## stannite Cu2HgSiTe4 (I-42m)
r2SCAN meta-GGA results
calculated minimum direct band gap: 0.354 eV

## Ga2AlAs3 (Imm2), (001) in-plane biaxial strain of +0.8%
HSEsol results
calculated minimum direct band gap: 1.541 eV

## Ba4GaTaO8 (C2/m), +3.6% axial strain in the [100] direction
HSE06@PBE results
calculated minimum direct band gap: 5.014 eV

## LiAlHf2O6 (Pmm2), using the LiAlTi2O6 cell parameters
HSE06 hybrid DFT results
calculated minimum direct band gap: 4.658 eV

## Cs2SnGeI6 (P4/m)
DFT (PBE) results
calculated minimum direct band gap: 0.497 eV
measured: Cs2SnGeI6 (alloy, R3m): band gap = 1.5 eV (film, optical absorption)

## tungsten(VI) oxide (Cmcm), uniaxially strained by -3% along [100], zero transverse strain
r2SCAN meta-GGA results
calculated minimum direct band gap: 1.628 eV
measured: unstrained WO3 (P21/c): smallest direct gap = 3.5 eV (direct optical gap, photoelectrochemical)

## Na3LiAl4O8 (C2)
r2SCAN meta-GGA results
calculated minimum direct band gap: 4.560 eV

## ordered PbS0.25Se0.75 (P4/mmm)
HSE06 hybrid DFT results
calculated minimum direct band gap: 0.607 eV

## ordered In0.5Al0.5Sb (R3m), -2% axial strain in the [0001] direction
PBE0@PBE results
calculated minimum direct band gap: 1.427 eV

## MgAl2SnO6 (P-3m1), ε_biax = -3% in the (0001) plane, all other strains zero
HSE06 hybrid DFT results
calculated minimum direct band gap: 1.570 eV

## ordered Hf0.75Ti0.25O2 (I-42m)
DFT (PBE) results
calculated minimum direct band gap: 3.489 eV

## Bi2Sb2Se3Te3 (Cm)
HSE03 results
remark: doubtful: the step to a band edge, which was taken from another method's bands, may not hold here
calculated minimum direct band gap: 0.309 eV

## HfSn3O8 (P2/m), (001) in-plane biaxial strain of +1.2%
GLLB-SC results
calculated minimum direct band gap: 3.715 eV

## Ga3PAs2 (Cm), +1% axial strain in the [010] direction
GLLB-SC results
calculated minimum direct band gap: 1.081 eV

## AlIn2GaAs2P2 (Pmm2)
PBEsol+D3(BJ) results
calculated minimum direct band gap: 0.665 eV

## ordered Hf0.5Zr0.5Se2, freestanding sheet
DFT (PBEsol) results
calculated minimum direct band gap: 0.365 eV